Formula	Symmetry	Case	Theory	Result	measured
orthorhombic Cu$_2$AlSb	Pmn2$_1$	+1.5% strain applied along the [001] axis	PBE	unit-cell edge length a 4.082 Å; lattice parameter b 6.512 Å; cell parameter along the c axis 5.115 Å; ρ 6.739 g/cc; nearest-neighbor distance averaged over all atoms 2.570 Å; shortest bond length from Al to its first coordination sphere 2.523 Å	-
GaAlO3	Cm	at 3 GPa	PBEsol	unit-cell edge length a 11.95 Å; lattice parameter b 2.969 Å; cell parameter along the c axis 5.716 Å; ρ 4.883 g/cc; nearest-neighbor distance averaged over all atoms 1.820 Å; shortest bond length from Ga to its first coordination sphere 1.811 Å	-
Bi	Pmma	-	PBEsol	unit-cell edge length a 6.342 Å; lattice parameter b 3.221 Å; cell parameter along the c axis 3.255 Å; ρ 10.44 g/cc; nearest-neighbor distance averaged over all atoms 3.216 Å	Bi (R-3m): density 9.747 g/cm³ (at STP)
orthorhombic Ta$_6$NbC$_7$	Immm	+1% (001) biaxial strain	r2SCAN	unit-cell edge length a 3.185 Å; lattice parameter b 4.514 Å; cell parameter along the c axis 21.98 Å; ρ 13.27 g/cc; nearest-neighbor distance averaged over all atoms 2.232 Å; shortest bond length from C to its first coordination sphere 2.223 Å	-
Ta3SbO10	Pm	+0.8% uniaxial strain along [100]	PBEsol	unit-cell edge length a 5.326 Å; lattice parameter b 3.539 Å; cell parameter along the c axis 12.39 Å; ρ 5.861 g/cc; nearest-neighbor distance averaged over all atoms 1.880 Å; shortest bond length from O to its first coordination sphere 1.823 Å	-
orthorhombic CoNi$_2$Cu	Cmmm	-	PBE	unit-cell edge length a 5.050 Å; lattice parameter b 7.066 Å; cell parameter along the c axis 2.498 Å; ρ 8.935 g/cc; nearest-neighbor distance averaged over all atoms 2.498 Å	-
Ta2NbAsO10	Pm	at 10 GPa	PBE	unit-cell edge length a 3.835 Å; lattice parameter b 3.729 Å; cell parameter along the c axis 12.63 Å; ρ 6.338 g/cc; nearest-neighbor distance averaged over all atoms 1.842 Å	-
GeSiO4	P21212	at 2 GPa	PBE	unit-cell edge length a 4.232 Å; lattice parameter b 4.687 Å; cell parameter along the c axis 5.251 Å; ρ 5.251 g/cc; nearest-neighbor distance averaged over all atoms 1.823 Å; shortest bond length from Si to its first coordination sphere 1.796 Å	-
CuPt-ordered InGaAs$_2$	-	-	PBE	unit-cell edge length a 4.224 Å; cell parameter along the c axis 20.75 Å; ρ 5.198 g/cc; nearest-neighbor distance averaged over all atoms 2.539 Å	-
AuCuZn2Si2	F222	-	PBEsol	unit-cell edge length a 5.101 Å; lattice parameter b 7.873 Å; cell parameter along the c axis 8.972 Å; ρ 8.248 g/cc; nearest-neighbor distance averaged over all atoms 2.486 Å	-
orthorhombic Pb$_3$CdS$_4$	Pmmm	-1% (001) biaxial strain	r2SCAN	unit-cell edge length a 4.070 Å; lattice parameter b 5.830 Å; cell parameter along the c axis 8.355 Å; ρ 7.223 g/cc; nearest-neighbor distance averaged over all atoms 2.851 Å; shortest bond length from Cd to its first coordination sphere 2.779 Å	-
MoReS3Se	Pmm2	+1.6% uniaxial strain along [010]	rev-vdW-DF2	unit-cell edge length a 3.154 Å; lattice parameter b 12.70 Å; cell parameter along the c axis 5.526 Å; ρ 6.861 g/cc; nearest-neighbor distance averaged over all atoms 2.424 Å; shortest bond length from Mo to its first coordination sphere 2.397 Å	-
CrFeBr4	Cm	-	rev-vdW-DF2	unit-cell edge length a 6.616 Å; lattice parameter b 3.658 Å; cell parameter along the c axis 12.41 Å; ρ 4.734 g/cc; nearest-neighbor distance averaged over all atoms 2.572 Å; interaxial angle β in the conventional cell 92.73 degrees	-
Ge8Si7C	Cm	-	LDA	unit-cell edge length a 12.58 Å; lattice parameter b 3.804 Å; cell parameter along the c axis 13.20 Å; ρ 4.217 g/cc; nearest-neighbor distance averaged over all atoms 2.264 Å; interaxial angle β in the conventional cell 100.2 degrees	-
rhombohedral Co$_4$NiSi$_{10}$	R$\bar{3}$m	+3% (0001) biaxial strain	PBEsol	unit-cell edge length a 3.873 Å; cell parameter along the c axis 45.24 Å; ρ 4.876 g/cc; nearest-neighbor distance averaged over all atoms 2.293 Å; shortest bond length from Si to its first coordination sphere 2.258 Å; maximum first-shell bond length around silicon 2.749 Å	-
trigonal InGa$_2$ScN$_4$	P3m1	-0.5% strain applied along the [0001] axis	PBEsol	unit-cell edge length a 3.348 Å; cell parameter along the c axis 10.76 Å; ρ 5.648 g/cc; nearest-neighbor distance averaged over all atoms 1.997 Å; shortest bond length from Ga to its first coordination sphere 1.934 Å; maximum first-shell bond length around gallium 2.017 Å	-
rhombohedral Al$_3$Ga$_2$As$_3$Sb$_2$	R3m	-	PBE	unit-cell edge length a 4.193 Å; cell parameter along the c axis 51.47 Å; ρ 4.377 g/cc; nearest-neighbor distance averaged over all atoms 2.526 Å	-
Pt2GeSi	Pmn21	+1% biaxial strain in the (010) plane	PBEsol	unit-cell edge length a 3.663 Å; lattice parameter b 5.647 Å; cell parameter along the c axis 6.061 Å; ρ 13.01 g/cc; nearest-neighbor distance averaged over all atoms 2.454 Å; shortest bond length from Pt to its first coordination sphere 2.417 Å	-
monoclinic Pb$_3$SnTi$_2$O$_9$	Cm	-	LDA	unit-cell edge length a 9.797 Å; lattice parameter b 5.554 Å; cell parameter along the c axis 6.842 Å; ρ 8.743 g/cc; nearest-neighbor distance averaged over all atoms 2.014 Å; interaxial angle β in the conventional cell 90.99 degrees	-
AlB2-type vanadium diboride	-	+1.6% strain applied along the [1$\bar{1}$00] axis	PBE	unit-cell edge length a 3.031 Å; cell parameter along the c axis 3.019 Å; ρ 5.064 g/cc; nearest-neighbor distance averaged over all atoms 1.924 Å; shortest bond length from B to its first coordination sphere 1.737 Å; maximum first-shell bond length around boron 1.752 Å	unstrained VB2 (C32, P6/mmm): a = 2.998, c = 3.056 Å (V-rich); unstrained VB2 (hexagonal, P6/mmm): density 5.07 g/cm³ (theoretical density)
InGaNSb	Pmc21	-1% uniaxial strain along [001]	r2SCAN	unit-cell edge length a 3.986 Å; lattice parameter b 6.928 Å; cell parameter along the c axis 6.125 Å; ρ 6.290 g/cc; nearest-neighbor distance averaged over all atoms 2.202 Å; shortest bond length from Sb to its first coordination sphere 2.627 Å	-
monoclinic Sb$_2$RuAlO$_6$	C2/m	external pressure of 6 GPa	PBEsol	unit-cell edge length a 5.688 Å; lattice parameter b 5.259 Å; cell parameter along the c axis 7.504 Å; ρ 6.931 g/cc; nearest-neighbor distance averaged over all atoms 1.924 Å; shortest bond length from Al to its first coordination sphere 1.812 Å	-
monoclinic K$_2$TaNbO$_6$	Pm	+1.5% strain applied along the [001] axis	PBEsol	unit-cell edge length a 3.983 Å; lattice parameter b 3.969 Å; cell parameter along the c axis 8.107 Å; ρ 5.806 g/cc; nearest-neighbor distance averaged over all atoms 2.099 Å; shortest bond length from O to its first coordination sphere 1.895 Å	-
HfSn3O8	Cmmm	at 1.5 GPa	r2SCAN	unit-cell edge length a 7.225 Å; lattice parameter b 10.12 Å; cell parameter along the c axis 3.542 Å; ρ 8.500 g/cc; nearest-neighbor distance averaged over all atoms 2.179 Å	-
hexagonal InAlO$_3$	P6$_3$/mmc	-0.75% (0001) biaxial strain	r2SCAN	unit-cell edge length a 3.229 Å; cell parameter along the c axis 11.96 Å; ρ 5.837 g/cc; nearest-neighbor distance averaged over all atoms 1.933 Å; shortest bond length from O to its first coordination sphere 1.864 Å; maximum first-shell bond length around oxygen 1.884 Å	-
β-HfMo2O8	C2/c	-1% biaxial strain in the (001) plane	PBEsol	unit-cell edge length a 11.36 Å; lattice parameter b 7.693 Å; cell parameter along the c axis 7.394 Å; ρ 6.000 g/cc; nearest-neighbor distance averaged over all atoms 1.826 Å; shortest bond length from O to its first coordination sphere 1.693 Å	HfMo2O8 (C2/c): a = 11.414, b = 7.91, c = 7.439 Å (powder X-ray diffraction, on the paper's own axes)
rhombohedral carbon	R$\bar{3}$	-	PBEsol	unit-cell edge length a 6.318 Å; cell parameter along the c axis 3.846 Å; ρ 3.600 g/cc; nearest-neighbor distance averaged over all atoms 1.494 Å	C (phase not stated): density 3.51 g/cm³
rhombohedral Sb$_2$FeGaO$_6$	R3	-3% (0001) biaxial strain	PBEsol	unit-cell edge length a 5.388 Å; cell parameter along the c axis 14.16 Å; ρ 6.508 g/cc; nearest-neighbor distance averaged over all atoms 1.941 Å; shortest bond length from O to its first coordination sphere 1.898 Å; maximum first-shell bond length around oxygen 2.151 Å	-
trigonal Zn$_2$SeTe	P3m1	external pressure of 6 GPa	PBEsol	unit-cell edge length a 4.010 Å; cell parameter along the c axis 6.620 Å; ρ 6.077 g/cc; nearest-neighbor distance averaged over all atoms 2.421 Å; shortest bond length from Zn to its first coordination sphere 2.374 Å; maximum first-shell bond length around zinc 2.554 Å	-
rhombohedral CdNiSe$_2$	R3m	+1.6% (0001) biaxial strain	PBE	unit-cell edge length a 4.144 Å; cell parameter along the c axis 19.78 Å; ρ 5.573 g/cc; nearest-neighbor distance averaged over all atoms 2.449 Å; shortest bond length from Ni to its first coordination sphere 2.360 Å; maximum first-shell bond length around nickel 2.434 Å	-
monoclinic TaSn$_3$Se$_8$	P2/m	-	r2SCAN+D3(BJ)	unit-cell edge length a 6.187 Å; lattice parameter b 3.727 Å; cell parameter along the c axis 13.43 Å; ρ 6.266 g/cc; nearest-neighbor distance averaged over all atoms 2.649 Å; interaxial angle β in the conventional cell 90.54 degrees	-
monoclinic PdAg$_2$Cu$_3$Sn$_2$	Pm	-	PBE	unit-cell edge length a 4.994 Å; lattice parameter b 4.555 Å; cell parameter along the c axis 5.826 Å; ρ 9.400 g/cc; nearest-neighbor distance averaged over all atoms 2.757 Å; interaxial angle β in the conventional cell 90.64 degrees	-